{"formula": "CoRh4Pt5", "sg": "Pmmm, #47", "xc": "r2SCAN", "cell volume per atom [Å³ per atom]": 14}
{"formula": "Sm5Ga3", "sg": "I4/mcm, #140", "xc": "r2SCAN", "cell volume per atom [Å³ per atom]": 27, "measured": "Sm5Ga3 (P4/ncc): volume = 26.99 Å³/atom (293 K, diffraction)"}
{"formula": "Heusler DyPd2Sn", "xc": "r2SCAN", "cell volume per atom [Å³ per atom]": 19, "measured": "volume = 18.97 Å³/atom (diffraction)"}
{"formula": "LiCu2F5", "sg": "Cmcm, #63", "xc": "r2SCAN+U", "cell volume per atom [Å³ per atom]": 12}
{"formula": "LaRhGe3", "sg": "I4mm", "xc": "r2SCAN", "cell volume per atom [Å³ per atom]": 20}
{"formula": "Sr2(CN2)I2", "sg": "C2/m, #12", "xc": "r2SCAN+rVV10", "cell volume per atom [Å³ per atom]": 27}
{"formula": "Ca2MgIn6", "sg": "P-3m1, #164", "xc": "r2SCAN", "cell volume per atom [Å³ per atom]": 26}
{"formula": "ZrPtZn11", "sg": "C2/m, #12", "xc": "r2SCAN", "cell volume per atom [Å³ per atom]": 15}
{"formula": "Y5ZrPt6", "sg": "Immm", "xc": "r2SCAN", "cell volume per atom [Å³ per atom]": 21}
{"formula": "Pd6CuAs", "sg": "I4/mmm, #139", "xc": "r2SCAN", "cell volume per atom [Å³ per atom]": 14}
{"formula": "MgTiAu2", "sg": "Fm-3m, #225", "xc": "r2SCAN", "cell volume per atom [Å³ per atom]": 17}
{"formula": "C22H16N2O14", "sg": "P-1, #2", "xc": "r2SCAN+rVV10", "cell volume per atom [Å³ per atom]": 9}
{"formula": "ScPtGa5", "sg": "P4/mmm, #123", "xc": "r2SCAN", "cell volume per atom [Å³ per atom]": 17}
{"formula": "ZrIrP", "sg": "P21/m, #11", "xc": "r2SCAN", "cell volume per atom [Å³ per atom]": 15}
{"formula": "C6ON4", "sg": "P21/c, #14", "xc": "r2SCAN+rVV10", "cell volume per atom [Å³ per atom]": 14, "measured": "volume = 14.86 Å³/atom (100 K, diffraction)"}
{"formula": "C10H12Cl2N4O2Zn", "sg": "P-1, #2", "xc": "r2SCAN+rVV10", "cell volume per atom [Å³ per atom]": 10}